Calculated properties

compound  space group  system  theory  result  measured
tetragonal As1 Pb1 Pd5  P4/mmm  -0.8% isotropic strain within the (001) plane  DFT-r2SCAN  lattice parameter a 4.010 Å; c-axis length 7.279 Å; theoretical density 11.55 g/cm^3; mean NN distance 2.595 Å; distance from arsenic to the closest atom in its first coordination shell 2.499 Å; d_max from As to its first coordination shell 2.499 Å  -
triclinic C8H6N2O2S4  P-1  under 0.5 GPa pressure  HSE06+D3  lattice parameter a 4.746 Å; lattice constant b 5.469 Å; c-axis length 10.62 Å; theoretical density 1.792 g/cm^3; mean NN distance 1.292 Å; distance from sulfur to the closest atom in its first coordination shell 1.628 Å  C8H6N2O2S4 (P-1): a = 4.733, b = 5.627, c = 10.879 Å (single crystal, 298 K, single-crystal X-ray diffraction, on the paper's own axes)
tetragonal Ni2 Si2 Zr1  I4/mmm  -  DFT-PBEsol  lattice parameter a 3.733 Å; c-axis length 9.631 Å; theoretical density 6.552 g/cm^3; mean NN distance 2.374 Å  a = 3.75, c = 9.68 Å (diffraction)
rhombohedral O3 Ru1 Ti1  R3c  -  DFT-r2SCAN  lattice parameter a 4.880 Å; c-axis length 14.94 Å; theoretical density 6.367 g/cm^3; mean NN distance 1.962 Å  -
cubic Cu7 La1 O12  Im-3  -  DFT-r2SCAN  lattice parameter a 7.299 Å; theoretical density 6.625 g/cm^3; mean NN distance 1.922 Å  -
Al6PSb5  Pmmm  at 3 GPa  DFT-r2SCAN  lattice parameter a 3.167 Å; lattice constant b 7.088 Å; c-axis length 10.71 Å; theoretical density 5.537 g/cm^3; mean NN distance 2.836 Å; distance from phosphorus to the closest atom in its first coordination shell 2.589 Å  -
Nb3AlN2  P63/mmc  -  DFT-r2SCAN  lattice parameter a 3.087 Å; c-axis length 19.09 Å; theoretical density 7.036 g/cm^3; mean NN distance 2.293 Å; distance from niobium to the closest atom in its first coordination shell 2.173 Å; d_max from Nb to its first coordination shell 2.190 Å  -
C3H9ClSn  P21/m  at 4 GPa  HSE06+D3  lattice parameter a 5.766 Å; lattice constant b 7.309 Å; c-axis length 6.100 Å; theoretical density 2.577 g/cm^3; mean NN distance 1.252 Å; ⟨d⟩ from the Sn site to its 3 NNs 2.112 Å  -